{"compound": "Ti3CoPt2Ge3", "space_group": "R32", "method": "PET-OMat-S (machine-learned potential)", "volume [Å³/atom]": 15.0}
{"compound": "Cd2AuNi", "space_group": "R3m", "method": "PET-OMat-S (machine-learned potential)", "volume [Å³/atom]": 17.9}
{"compound": "wurtzite magnesium telluride", "system": "uniaxial strain ε = -3% along [11-20]", "method": "DFT (LDA)", "volume [Å³/atom]": 32.2, "experiment": "unstrained MgTe (P63mc): volume 33.00 Å³/atom (diffraction)"}
{"compound": "chalcopyrite silver gallium telluride", "method": "optB88-vdW", "volume [Å³/atom]": 31.4, "experiment": "volume 29.51 Å³/atom (diffraction)"}
{"compound": "ZrMoSe3Te", "space_group": "P3m1", "method": "rVV10", "volume [Å³/atom]": 24.8}
{"compound": "GaPtY2", "space_group": "Amm2", "method": "DFT-PBEsol", "volume [Å³/atom]": 22.1}
{"compound": "lanthanum oxytelluride", "space_group": "P-3m1", "method": "HISS", "volume [Å³/atom]": 22.4, "experiment": "La2O2Te (I4/mmm): volume 22.26 Å³/atom (diffraction)"}
{"compound": "ordered Cd1.5Zn0.5SnO3", "space_group": "C2", "method": "DFT-r2SCAN", "volume [Å³/atom]": 16.8}
{"compound": "Hf2TiSnC4", "space_group": "P3m1", "method": "DFT-PBEsol", "volume [Å³/atom]": 14.8}
{"compound": "ordered Si0.5Ge0.5", "space_group": "P3m1", "system": "under 6 GPa", "method": "DFT-PBEsol", "volume [Å³/atom]": 19.9}
{"compound": "Al3PBi2", "space_group": "P3m1", "method": "DFT-PBEsol", "volume [Å³/atom]": 27.7}
{"compound": "Nb3Ge5As", "space_group": "C2", "method": "DFT-PBEsol", "volume [Å³/atom]": 15.9}
{"compound": "Rb3TlCl4", "space_group": "I4/mmm", "system": "-3% biaxial strain in the (100) plane", "method": "DFT-r2SCAN", "volume [Å³/atom]": 33.5}
{"compound": "TiMn2Ga", "space_group": "Fm-3m", "method": "r²SCAN+rVV10", "remark": "doubtful", "volume [Å³/atom]": 14.0}
{"compound": "PdNiCaSi2", "space_group": "I-4m2", "method": "HSE12s", "volume [Å³/atom]": 16.3}
{"compound": "Mg4Au", "space_group": "I4/mmm", "method": "optB88-vdW", "volume [Å³/atom]": 20.7}
{"compound": "ordered Hg0.4Zn0.6S0.4Te0.6", "space_group": "Imm2", "system": "uniaxial strain ε = -2% along [100]", "method": "DFT-HSE06", "volume [Å³/atom]": 27.3}
{"compound": "ordered Ga0.5Al0.5As0.5Sb0.5", "space_group": "Pmm2", "method": "PET-OMat-S (machine-learned potential)", "volume [Å³/atom]": 26.8}
{"compound": "Nb4CN", "space_group": "Cmmm", "method": "r²SCAN+D3(BJ)-ATM", "volume [Å³/atom]": 13.9}
{"compound": "AgRhHf4", "space_group": "P4/mmm", "method": "DFT-r2SCAN", "volume [Å³/atom]": 19.6}
{"compound": "YFI2", "space_group": "P63/mmc", "method": "HSE06+D3", "volume [Å³/atom]": 28.7}
{"compound": "YAuO2", "space_group": "P63/mmc", "method": "SevenNet-0 (machine-learned potential)", "volume [Å³/atom]": 15.0}
{"compound": "M'-type gadolinium tantalate", "system": "-1% (001) biaxial strain", "method": "PET-OMat-S (machine-learned potential)", "volume [Å³/atom]": 12.8, "experiment": "unstrained GdTaO4 (P2/c): volume 12.61 Å³/atom (diffraction)"}
{"compound": "Al3CoRu2Ti3", "space_group": "P-62m", "method": "r²SCAN+rVV10", "volume [Å³/atom]": 14.4}
{"compound": "cubic rhenium trioxide", "space_group": "Pm-3m", "system": "uniaxial strain ε = +1% along [111]", "method": "MACE-MPA-0 (machine-learned potential)", "volume [Å³/atom]": 13.7, "experiment": "unstrained ReO3 (Pm-3m): volume 13.02 Å³/atom (diffraction)"}
{"compound": "BeHg3Te4", "space_group": "I-42m", "method": "DFT-r2SCAN", "volume [Å³/atom]": 31.7}
{"compound": "RhGaF6", "space_group": "R-3", "method": "DFT-r2SCAN", "volume [Å³/atom]": 11.6}
{"compound": "NiAs-type palladium monotelluride", "system": "+1.2% (10-10) biaxial strain", "method": "DFT (LDA)", "volume [Å³/atom]": 20.8, "experiment": "unstrained PdTe (P63/mmc): volume 21.17 Å³/atom (diffraction)"}
{"compound": "Sn4AuCo", "space_group": "P4/mmm", "method": "HSE03", "volume [Å³/atom]": 22.1}
{"compound": "PtCaN", "space_group": "P42/mmc", "method": "DFT-HSE06", "volume [Å³/atom]": 16.9}
{"compound": "zinc-blende ZnSe", "space_group": "F-43m", "method": "vdW-DF-C09", "volume [Å³/atom]": 23.2, "experiment": "volume 22.76 Å³/atom (diffraction)"}
{"compound": "ZrS", "space_group": "P4/nmm", "system": "+2% biaxial strain in the (001) plane", "method": "DFT (LDA)", "volume [Å³/atom]": 17.4, "experiment": "unstrained ZrS (P4/nmm): volume 19.88 Å³/atom (diffraction)"}